Calculated properties

We ran HSE06 on a (001)-oriented WCuO4 surface (space group #2) (outermost layer O, subsurface Cu, from the bulk band edges) and found that its electron affinity is 3.73 eV.
When a (100)-oriented NbSn2MnO8 surface (space group #65) (outermost layer 2 O, subsurface MnSn2NbO4, from the bulk band edges) is calculated with r2SCAN+U, the electron affinity is 6.11 eV.
We ran r2SCAN on the (121) surface of Sr3MgGe2 (space group Ibam) (ending in Sr over Sr, from the bulk band edges) and found that its electron affinity is 1.45 eV.
We ran HSE06 on a (0001)-oriented Ga2Mg2SeS4 surface (space group #164) (outermost layer S, subsurface Ga, from the bulk band edges) and found that its electron affinity is 3.94 eV.
We ran r2SCAN on the (110) surface of stannite Cu2CdGeSe4 (space group I-42m) (ending in CdGeSe2 over Se, from the bulk band edges) and found that its electron affinity is 5.14 eV.
When a (051)-oriented Cu2SiO3 surface (space group #44) (outermost layer a half layer of O, subsurface Cu, from the bulk band edges) is calculated with r2SCAN, the electron affinity is 5.19 eV.
When the (311) surface of Ca3Zr2O7 (space group Cmcm) (ending in half a plane of O over 2 Ca, half a plane of O and O, from the bulk band edges) is calculated with HSE06, the electron affinity is 1.21 eV.
When a (101)-oriented ordered Ge0.25Si0.75 surface (space group #115) (outermost layer GeSi, subsurface 2 Si, from the bulk band edges) is calculated with HSE06, the electron affinity is 4.45 eV.
We ran r2SCAN on the (100) surface of AgBF4 (space group Pnma) (ending in F over Ag, from the bulk band edges) and found that its electron affinity is 3.47 eV.
We ran r2SCAN+rVV10 on a (101)-oriented Ru2K4OCl10 surface (space group #139) (outermost layer a half layer of K, subsurface 2 Cl, from the bulk band edges) and found that its electron affinity is 4.89 eV.
We ran HSE06 on the (10-10) surface of MgZn4O5 (space group P3m1) (ending in Mg2Zn3O5 over Zn5O5, from the bulk band edges) and found that its electron affinity is 3.71 eV. Experimentally, Zn0.8Mg0.2O (P63mc) has an electron affinity of 3.7 eV (film, UPS and UV-vis Tauc gap).
We ran HSE06 on the (010) face of fluor-topaz (Al2SiO4F2) (outermost layer F, subsurface AlO, from the bulk band edges) and found that its electron affinity is 2.88 eV.